DFT results

Sn3Ge5 [P3m1], at 1 GPa
functional: GFN1-xTB (tight binding)
remark: without LO-TO splitting
highest phonon wavenumber at q = 0 (without LO–TO splitting): 243 1/cm

NaV2S4 [P2/m, #10]
functional: MACE-MPA-0 (machine-learned potential)
remark: without LO-TO splitting
highest phonon wavenumber at q = 0 (without LO–TO splitting): 331 1/cm

ordered Sn0.5Ge2.5Pb2 [Imm2, #44]
functional: PET-OMat-S (machine-learned potential)
remark: without LO-TO splitting
highest phonon wavenumber at q = 0 (without LO–TO splitting): 196 1/cm

rocksalt YSb
functional: r2SCAN
remark: without LO-TO splitting
highest phonon wavenumber at q = 0 (without LO–TO splitting): 159 1/cm

CoNiAs2 [P-3m1, #164], under uniaxial strain of -0.8% in the [11-20] direction
functional: PET-MAD-S 1.6 (machine-learned potential)
remark: without LO-TO splitting
highest phonon wavenumber at q = 0 (without LO–TO splitting): 308 1/cm

MnFe2CoB2 [Cm, #8]
functional: SevenNet-0 (machine-learned potential)
remark: without LO-TO splitting
highest phonon wavenumber at q = 0 (without LO–TO splitting): 572 1/cm

SiO2 [P6_422, #181]
functional: PBE
remark: without LO-TO splitting
highest phonon wavenumber at q = 0 (without LO–TO splitting): 1163 1/cm
expt.: SiO2 (rutile (stishovite), P42/mnm): highest zone-centre phonon = 967 cm⁻¹ (Raman scattering)

WSiGe [P3212], +1.5% uniaxial strain along [0001]
functional: MACE-MPA-0 (machine-learned potential)
remark: without LO-TO splitting
highest phonon wavenumber at q = 0 (without LO–TO splitting): 317 1/cm

rocksalt SrO
functional: rigid-ion Morse (force field)
remark: without LO-TO splitting
highest phonon wavenumber at q = 0 (without LO–TO splitting): 298 1/cm
expt.: highest zone-centre phonon = 224 cm⁻¹

CoZnAl [F-43m, #216]
functional: MACE-MPA-0 (machine-learned potential)
remark: without LO-TO splitting
highest phonon wavenumber at q = 0 (without LO–TO splitting): 268 1/cm

Pd3GaBiS2 [R-3m, #166]
functional: SevenNet-l3i5 (machine-learned potential)
remark: without LO-TO splitting
highest phonon wavenumber at q = 0 (without LO–TO splitting): 307 1/cm

Pb2ZrSnO6 [Pmm2]
functional: PBE
remark: without LO-TO splitting
highest phonon wavenumber at q = 0 (without LO–TO splitting): 721 1/cm

CdPbSe2 [P4/mmm, #123]
functional: PET-OMat-S (machine-learned potential)
remark: without LO-TO splitting
highest phonon wavenumber at q = 0 (without LO–TO splitting): 110 1/cm

InGaS2 [P63mc], on the lattice of InGaSe2
functional: PBE+D3(BJ)
remark: without LO-TO splitting
highest phonon wavenumber at q = 0 (without LO–TO splitting): 290 1/cm

NbSSe, 2D form
functional: GFN1-xTB (tight binding)
remark: without LO-TO splitting
highest phonon wavenumber at q = 0 (without LO–TO splitting): 327 1/cm

NaCl-type AgCl
functional: PBE+D3(BJ)
remark: without LO-TO splitting
highest phonon wavenumber at q = 0 (without LO–TO splitting): 116 1/cm
expt.: highest zone-centre phonon = 119 cm⁻¹ (25 K, far-infrared reflection)